Computed values

rutile SnO2 [P4_2/mnm], (100) slab, 7.2 Å thick layer by revPBE => E_vac − E_VBM 7.83 eV [expt.: SnO2 (P42/mnm): ionisation energy = 8.6 eV]
WSeTe [Cm], neutral vacant tellurium site (site 2 of 4), cell size N_atoms = 24 by rVV10 => mean outward NN displacement Δr around the defect -0.126 Å, max. displacement of host atoms 0.150 Å
CdZn3Se3Te [Pmm2] by Stillinger-Weber (force field) => volume per atom 25.4 A^3/atom
GaAl3N4 [Pmn2_1] by DFT-PBEsol => unit-cell parameter a 3.130 Å, lattice parameter b 10.84 Å, c 5.040 Å
CaZn2AsBi [P3m1], neutral Zn vacancy (4-fold site), 30-atom cell by DFT-PBE => density of states N(E) averaged over approximately EF ± 0.4 eV 0.171 states/eV per atom
LuThAl6 [P-6m2] by DFT-PBEsol => formation energy -0.38 eV/atom
CdBe4S3Se2 [R3m], (11-20) slab, 5.4 Å thick layer by DFT-PBEsol => E_vac − E_VBM 6.15 eV
Ti2NbMoN4 [P3m1], neutral vacant nitrogen site (next to 6 Ti), cell size N_atoms = 32 by rev-vdW-DF2 => density of states N(E) averaged over approximately EF ± 0.4 eV 0.546 states/eV per atom
Ru2GeSi [P2_1], rhodium replacing ruthenium (next to 3 Ge, 6 Ru and 4 Si), 1/16 substitution by MACE-MPA-0 (machine-learned potential) => ΔE_sub -0.46 eV
tetragonal Na3PS4 [P-42_1c] by DFT-PBEsol => theoretical bandgap energy 2.14 eV [expt.: band gap = 4.05 eV (powder, UV-vis diffuse reflectance)]
GaB2N3 [Imm2], (100) slab, 8.2 Å thick layer by DFT (LDA) => theoretical bandgap energy 2.05 eV
BaGe [Cmcm] by DFT (LDA) => unit-cell parameter a 4.940 Å, lattice parameter b 11.80 Å, c 4.174 Å [expt.: a = 5.062, b = 11.954, c = 4.301 Å (X-ray diffraction, on the paper's own axes)]